hybrid DFT (HSE06) gives Cr2HgN in Pmmn a magnetic moment per atom of 1.31 μB per atom.

hybrid DFT (HSE06) gives V8CrMo in C2/m, monoclinic (remark: doubtful: it relaxed to a cell whose proportions differ from the given one's by over 8%) a cell volume per atom of 13.1 Å³ per atom.

DFT (PBEsol) predicts that Y2Pb in P4/nmm, tetragonal (remark: doubtful: the average over energy may be far from the value at the Fermi level itself, and can even change the other way) has a DOS within ~0.2 eV of EF of 0.720 states/eV per atom.

When VTe2 (C2/m) is measured, the volume is 24.47 Å³/atom (diffraction). rev-vdW-DF2 gives 1T-VTe2 in P-3m1, trigonal a cell volume per atom of 24.7 Å³ per atom.

DFT (r2SCAN) gives Ag2GeSTe2 in Cmc21, orthorhombic (-1.6% uniaxial strain parallel to [100]) a longest Ag–neighbour distance in the first coordination sphere of 2.864 Å and a mean transverse normal strain of 0.580 %.

DFT (r2SCAN) gives Sc2GeO5 in C2/c a static relative permittivity of 11.3.

WC gives Ca2Bi2O7 in C2/m (remark: doubtful) a harmonic mean of the directional hole effective masses of 2.658 m₀.

Experimentally, Mg4Ta2O9 (P-3c1) has a volume of 10.82 Å³/atom (diffraction). MACE-MPA-0 (machine-learned potential) gives corundum-type Mg4Ta2O9 in P-3c1, trigonal a cell volume per atom of 11.2 Å³ per atom.

WC predicts that FeGaAl in I4mm, tetragonal (under 2 GPa pressure) has a cell volume per atom of 12.6 Å³ per atom.

r2SCAN+D3(BJ) predicts that C6H4Br2O2Te in Pc, monoclinic has an E_f of -0.11 eV per atom.

DFT (r2SCAN) predicts that Pb2ZrSnO6 in P4mm, tetragonal has an E_f of -2.23 eV per atom.

DFT (r2SCAN) predicts that Sn2GeTe3 in C2/c, monoclinic has an a-axis lattice constant of 7.663 Å, a b of 13.23 Å, a unit-cell parameter c of 7.637 Å, a ρ of 6.299 g/cm^3, an average nearest-neighbor distance of 3.057 Å and a ∠(a, c) of the conventional cell of 109.3 deg.